Computed values

rev-vdW-DF2 predicts that BrI$_2$ (C2) has an electron effective mass m* of 0.70 m_0.
r²SCAN gives intermetallic MnCu$_2$Ga (Fm$\bar{3}$m) (started as Fm-3m) a density of states within about 0.2 eV of the Fermi energy of 0.301 states/eV per atom, an average band velocity magnitude at E$_F$ of 8.433 10⁵ m/s, a degree of spin polarisation around E$_F$ of -10.18 % and a maximum atom-resolved spin moment of 3.860 μ_B.
PET-OMat-S (machine-learned potential) gives CdGaPSe (R3m) a lowest Γ-point phonon frequency excluding acoustic modes (imaginary reported as negative) of 49.75 1/cm.
GAM predicts that intermetallic IrMn$_3$Ag$_2$ (Pm) has a total magnetic moment per atom of 0.64 Bohr magnetons per atom.
rev-vdW-DF2 predicts that Zr2WTe6 (C2/m) has an enthalpy of formation of -0.51 eV/atom.
TM predicts that PoY (R$\bar{3}$m) has a volume of 30.9 Å³/atom. Measurements on PoY (Fm-3m) find a volume of 30.53 Å³/atom (diffraction).
PET-OMat-S (machine-learned potential) predicts that intermetallic Li$_8$Cu (C2/m) has an enthalpy of formation of 0.00 eV/atom.
TASK gives the cesium rubidium silver arsenide CsRb$_2$Ag$_3$As$_2$ (R$\bar{3}$m) an electron effective mass m* of 0.37 m_0.